Computed values

* rhombohedral Cr2O3 (R-3c, #167): DFT-r2SCAN magnetic moment per atom 0.0 μB per atom
* cubic NaSrBi (F-43m, #216): DFT-PBE mean atomic volume 40 Å³ per atom
* cubic ScMnNi4 (F-43m, #216), double counting: fixed, kelvin: 600: PBEsol+DMFT at 600 K with a fixed double counting, paramagnetic PM-state E_gap (DMFT) 0.0 eV, maximum persistent local magnetic moment along one axis in the paramagnetic state (DMFT) 3.8 μ_B, maximum instantaneous local moment along a single axis (DMFT) 3.91 μ_B
* tetragonal Zn2SeS (I-42d, #122): HSEsol magnetic moment per atom 0.0 μB per atom
* hexagonal HfBeZn (P6_3/mmc, #194): r2SCAN+rVV10 crystallographic density Dx 9.55 g/cm³, cohesive energy (E_coh) 4.31 eV atom⁻¹, DOS at the Fermi level 0.481 per eV per atom
* tetragonal GdAlSi (I4_1md, #109): DFT-r2SCAN mean atomic volume 21 Å³ per atom
* cubic PBrCl4 (P-43m, #215): r2SCAN+D4 heat of formation -0.7 eV atom⁻¹
* monoclinic SrSb2 (P2_1/m, #11): r2SCAN+rVV10 crystallographic density Dx 5.76 g/cm³, E_hull (compound itself excluded from the hull) -9 meV atom⁻¹, cohesive energy (E_coh) 3.33 eV atom⁻¹, DOS at the Fermi level 0.03 per eV per atom
* Cs2CaH4 (I4/mmm): DFT-r2SCAN mean atomic volume 23 Å³ per atom
* orthorhombic Ba4CoO5 (Immm, #71): DFT-r2SCAN (remark: the magnetic order is undecided) magnetic moment per atom 0.2 μB per atom
* trigonal Fe2TiO6 (P312, #149): r2SCAN+U magnetic moment per atom 0.0 μB per atom
* rhombohedral LaCrF6 (R-3m, #166): r2SCAN+U mean atomic volume 12 Å³ per atom
* orthorhombic Al2SiO2N2 (Cmc2_1, #36): DFT-HSE06 theoretical band gap 4.2 eV; vs lab value: Al2SiO2N2 (beta-sialon, P63/m): band gap 5.0 eV (ceramic)
* monoclinic Mn3FeC2 (Pm, #6): DFT-r2SCAN heat of formation 0.0 eV atom⁻¹
* rhombohedral LuBN2 (R-3c, #167): r2SCAN+rVV10 mean atomic volume 10 Å³ per atom
* BC2N (R3m): r2SCANh mean atomic volume 6 Å³ per atom